{"compound": "wurtzite CdSe", "space_group": "P63mc", "expt.": "volume = 28.05 Å³/atom (diffraction)", "method": "SevenNet-l3i5+D3(BJ) (machine-learned potential)", "V/N [A^3/atom]": 28.8}
{"compound": "h-BN", "space_group": "P63/mmc", "system": "-1.5% biaxial strain in the (0001) plane", "expt.": "unstrained BN (P63/mmc): volume = 9.04 Å³/atom (diffraction)", "method": "GFN1-xTB (tight binding)", "V/N [A^3/atom]": 9.0}
{"compound": "HfTi4N5", "space_group": "R-3m", "system": "+1% biaxial strain in the (0001) plane", "method": "GGA-PBEsol", "V/N [A^3/atom]": 9.9}
{"compound": "LiCuIn2Te4 (lithium copper indium telluride)", "space_group": "I-4, no. 82", "system": "biaxially strained by +1% in the (001) plane", "method": "GGA-PBEsol", "V/N [A^3/atom]": 31.1}
{"compound": "InSbSe3", "space_group": "Cm", "system": "at 0.5 GPa", "method": "GGA-PBE", "V/N [A^3/atom]": 34.6}
{"compound": "intermetallic CoCu", "space_group": "P63/mmc, no. 194", "method": "r²SCAN", "V/N [A^3/atom]": 11.3}
{"compound": "HfTe2 (hafnium telluride)", "space_group": "P-3m1, no. 164", "system": "uniaxial strain ε = +2.4% along [0001]", "method": "rev-vdW-DF2", "V/N [A^3/atom]": 31.3}
{"compound": "InLiO", "space_group": "P4/mmm", "method": "SevenNet-0 (machine-learned potential)", "V/N [A^3/atom]": 13.9}